Calculated properties

With PBEsol, we obtain for rhombohedral perovskite KNbO3 (+1.5% uniaxial strain along [1-100]) (remark: without LO-TO splitting) a top optical phonon of 584 cm-1. Measurements on unstrained KNbO3 (R3m) find a highest zone-centre phonon of 600 cm⁻¹ (A1(TO) frequency).
Calculations on cubic ScNbO4 (scandium niobium oxide) (F-43m) (on the lattice of AlNbO4) with vdW-DF3-opt1 (remark: without LO-TO splitting) yield a top optical phonon of 1214 cm-1.
With PET-OMat-S (machine-learned potential), we obtain for orthorhombic MoPt3 intermetallic (Pmmn) (remark: without LO-TO splitting) a top optical phonon of 186 cm-1.
With PBEsol, we obtain for cubic AgPtAs (silver platinum arsenide) (F-43m) (remark: without LO-TO splitting) a top optical phonon of 173 cm-1.